Simulation summary

| compound | symmetry | system | method | remark | result | expt. |
|---|---|---|---|---|---|---|
| SrBa2H3O3Br3 | R3 | +2% uniaxial strain along [11-20] | r2SCAN meta-GGA | - | lowest zone-centre optic mode frequency (negative when imaginary) 43.18 cm-1; mean electronic dielectric constant ε_∞ 3.024; direction-averaged n(0) 1.739 | - |
| fct iron platinum | - | - | RPA@PBEsol | doubtful: it includes the strain energy of another functional's geometry | formation energy per atom -0.3 eV per atom | formation enthalpy = -45.9 kJ/mol (give or take 0.02) |
| α-Ta2C | P-3m1 | +1.6% biaxial strain in the (11-20) plane, other dimensions held | MACE-MPA-0 (machine-learned potential) | without LO-TO splitting | highest optical phonon frequency at Γ 544 cm-1 | - |
| Ga2Al2SbAs3 | Pmm2 | -0.75% biaxial strain in the (001) plane | GFN1-xTB (tight binding) | without LO-TO splitting | highest optical phonon frequency at Γ 364 cm-1 | - |
| Ga3CdBa | I-4m2 | - | HSE06 hybrid DFT | - | calculated energy band gap 0.0 eV | - |
| CaSbO2Cl | P2_1/m | +2% biaxial strain in the (001) plane, other dimensions held | GW (G₀W₀@HSE06) | - | calculated energy band gap 5.5 eV | - |
| NiS2 | P-3m1 | on the lattice of NiSe2 | DFT-LDA | - | D(E) averaged from about 0.2 eV below to about 0.2 eV above E_F 0.528 states/eV per atom; mean Fermi velocity ⟨v_F⟩ 3.239 10⁵ m/s | - |
| CuCoTa10 | C2/m | - | EAM (force field) | - | Hill-averaged shear modulus G_H 52.93 GPa; modulus of elasticity (Hill average) 143.2 GPa; max. Γ phonon freq. (computed cell) 177.6 cm-1; ΔH_mix relative to Ta5Cu (Cmmm) and Ta5Co (Cmmm) -0.212 meV atom⁻¹; Poisson's ratio (Hill) 0.353; polycrystalline longitudinal sound velocity 3.845 km s⁻¹ | - |
| Zn2Hg2SeTe3 | P3m1 | -2.4% biaxial strain in the (10-10) plane, other dimensions held | DFT (PBEsol) | without LO-TO splitting | highest optical phonon frequency at Γ 201 cm-1 | - |
| CuNiMg2 | Fm-3m | - | PET-OMAD-S (machine-learned potential) | - | polycrystalline longitudinal sound velocity 5.079 km s⁻¹; aggregate shear-wave velocity V_S 2.602 km s⁻¹; θ_D^el 357.3 K | - |
| Sn2GeSi | Pmm2 | at 1 GPa | mBEEF | - | D(E) averaged from about 0.2 eV below to about 0.2 eV above E_F 0.025 states/eV per atom | - |
| Mn3PtB2 | Fmm2 | - | optB86b-vdW | - | magnetic moment per atom 1.1 μB per atom | - |
| Sn2RhRuBa2 | P-4m2 | - | HSE06 hybrid DFT | - | bulk modulus 35 GPa | - |
| Ca2NaPO | P4/mmm | - | DFT-LDA | - | mean atomic volume 18 A^3/atom | - |
| Sn2Hf3S5Se5 | P3m1 | - | SOGGA | doubtful: the gap is so narrow that the bands may be inverted | hole effective mass (harmonic mean over directions) 0.251 m_e | - |
| B2 VRu | Pm-3m | - | HSE06 hybrid DFT | - | D(E) averaged from about 0.2 eV below to about 0.2 eV above E_F 1.171 states/eV per atom; mean Fermi velocity ⟨v_F⟩ 4.053 10⁵ m/s | - |